Crystal & Symmetry & System & expt. & Method & Average volume per atom [Å³/atom] \\
\hline
CdCrO$_3$ & Pnma & - & - & r2SCAN+U & 10.4 \\
CaZr$_3$Co$_2$Si$_4$ & Cm & - & - & r²SCAN & 16.6 \\
V$_3$B$_4$C & R$\bar{3}$m & - & - & GGA-PBE & 8.1 \\
pyrite-type CdS$_2$ & Pa$\bar{3}$ & - & - & r2SCAN+rVV10 & 21.0 \\
LiCeO2 & P21/c & - & - & r2SCAN+U & 12.7 \\
Ba$_4$NI$_4$F & Pnnm & - & - & r2SCAN+rVV10 & 36.3 \\
BiIn$_2$Te$_2$ & R$\bar{3}$m & - & - & r2SCAN+rVV10 & 36.4 \\
Cs$_2$In$_3$I$_{11}$ & C2 & - & - & GGA-PBE & 112.0 \\
LiNbN$_2$ & R$\bar{3}$m & - & - & r²SCAN & 10.4 \\
Gd$_6$MnSn$_2$ & P$\bar{6}$2m & - & - & GGA-PBE & 28.8 \\
Zr2PtAs2 & P63/mmc & - & - & r²SCAN & 19.2 \\
BaCdOSe & P6$_3$mc & - & - & r2SCAN+rVV10 & 25.0 \\
Na2Yb7As6 & R-3 & - & - & GGA-PBE & 26.2 \\
HfONH & Pnma & - & - & r2SCAN+D4 & 10.7 \\
CuNi$_2$(PO$_4$)$_2$ & P$\bar{1}$ & - & - & r2SCAN+U & 10.9 \\
LaIBr$_2$ & Cmcm & - & - & r2SCAN+rVV10 & 32.4 \\
PdCl3 & R-3c & - & - & r2SCAN+rVV10 & 20.9 \\
Lu$_2$FeAlO$_6$ & P2$_1$/c & - & - & r²SCAN & 10.4 \\
ordered YBr$_{0.5}$Cl$_{2.5}$ & P2$_1$/m & - & - & r2SCAN+rVV10 & 24.3 \\
YRu$_2$As$_2$ & I4/mmm & - & - & r²SCAN & 17.5 \\
TlCuZrS$_3$ & Cmcm & - & - & GGA-PBE & 22.1 \\
CsAgS & Cmcm & - & - & GGA-PBE & 43.4 \\
Ni$_3$Fe$_3$Se$_5$S$_3$ & R3m & - & - & r²SCAN & 18.1 \\
ThNF & P6$_3$mc & - & - & HSE06 & 15.8 \\
Ba3V2S8 & R-3m & no spin & - & GGA-PBE & 26.6 \\
Ca$_4$NiO$_5$ & R$\bar{3}$m & - & - & r2SCAN+U & 12.7 \\
CsPaTe$_3$ & Pm$\bar{3}$m & - & - & r2SCAN+rVV10 & 41.3 \\
NaRuP & P4/nmm & non-spin-polarized & - & r²SCAN & 17.6 \\
V$_5$P$_3$N & P6$_3$/mcm & non-spin-polarized & - & r²SCAN & 11.4 \\
Ti$_3$ZnN & Pm$\bar{3}$m & - & - & r²SCAN & 13.6 \\
NpFeSi$_2$ & Cmcm & - & - & r²SCAN & 16.9 \\
CuAl & P6$_3$/mmc & - & CuAl (C2/m): volume 14.03 Å³/atom (diffraction) & r²SCAN & 15.5 \\